First-principles data

| compound | space group | case | experimental value | theory | remark | result |
|---|---|---|---|---|---|---|
| D0a Cu$_3$Al | - | - | - | WC | - | average DOS within approximately ±0.2 eV of the Fermi level 0.324 states/eV per atom |
| MoCu | P4/nmm | - | - | WC | - | average DOS within approximately ±0.2 eV of the Fermi level 0.572 states/eV per atom; mean Fermi speed 4.053 10⁵ m/s |
| Ti$_2$InN MAX phase | - | - | - | rSCAN | - | average DOS within approximately ±0.2 eV of the Fermi level 0.538 states/eV per atom |
| V$_2$N | R$\bar{3}$m | - | - | r2SCAN meta-GGA | - | average DOS within approximately ±0.2 eV of the Fermi level 0.747 states/eV per atom; mean Fermi speed 3.189 10⁵ m/s |
| A15 V$_3$Si | Pm$\bar{3}$n | - | - | BLYP | - | average DOS within approximately ±0.2 eV of the Fermi level 1.635 states/eV per atom |
| CoNi$_2$Cu | R3m | [11$\bar{2}$0] axis strained uniaxially by +2.4% | - | DFT (PBE) | - | average DOS within approximately ±0.2 eV of the Fermi level 1.116 states/eV per atom; mean Fermi speed 2.777 10⁵ m/s; spin polarization P close to the Fermi level -67.23 %; maximum local spin moment 1.678 Bohr magnetons; energy difference ΔE with respect to the unstrained lattice 4.404 meV atom⁻¹; tension-positive uniaxial stress 4.856 GPa |
| VNb$_2$CN$_2$ | Immm | - | - | SCAN | doubtful | average DOS within approximately ±0.2 eV of the Fermi level 0.541 states/eV per atom |
| LaAgV₂O₆ | P4/mmm | at 4 GPa | - | DFT (PBEsol) | - | average DOS within approximately ±0.2 eV of the Fermi level 0.352 states/eV per atom; spin polarization P close to the Fermi level 17.25 %; maximum local spin moment 0.639 Bohr magnetons |
| NbMoS$_4$ | Cm | - | - | DFT-LDA | - | average DOS within approximately ±0.2 eV of the Fermi level 0.487 states/eV per atom |
| NbSnTe4 | P3m1 | on the lattice of VSnTe4 | - | DFT-LDA | - | average DOS within approximately ±0.2 eV of the Fermi level 0.813 states/eV per atom |
| InGa$_2$PBi$_2$ | I$\bar{4}$m2 | ε$_{biax}$ = +3% in the (001) plane | - | r²SCAN+rVV10 | - | average DOS within approximately ±0.2 eV of the Fermi level 0.091 states/eV per atom |
| ZnSiSe3 | - | sheet | - | revPBE | - | average DOS within approximately ±0.2 eV of the Fermi level 0.244 states/eV per atom |
| Ni | Fd$\bar{3}$m | at p = 4.5 GPa | Ni (Fm-3m) at ambient pressure: ordered moment 0.62 μB (for Ni, neutron scattering) | WC | - | average DOS within approximately ±0.2 eV of the Fermi level 2.039 states/eV per atom; spin polarization P close to the Fermi level -60.77 %; maximum local spin moment 0.540 Bohr magnetons; relative enthalpy ΔH (vs. HCP) 237.0 meV atom⁻¹ |
| ordered Si$_{0.6}$Ge$_{0.4}$ | R$\bar{3}$m | - | - | optB88-vdW | - | average DOS within approximately ±0.2 eV of the Fermi level 0.435 states/eV per atom |
| TiMoN$_2$ | P6$_3$/mmc | ε$_{biax}$ = -1% in the (0001) plane | - | DFT (PBE) | - | average DOS within approximately ±0.2 eV of the Fermi level 0.593 states/eV per atom; energy difference ΔE with respect to the unstrained lattice 4.109 meV atom⁻¹; average in-plane stress (σ$_{xx}$ + σ$_{yy}$)/2 (tensile > 0) -6.788 GPa |
| TaSnS$_3$Se | P3m1 | - | - | optB88-vdW | - | average DOS within approximately ±0.2 eV of the Fermi level 0.359 states/eV per atom |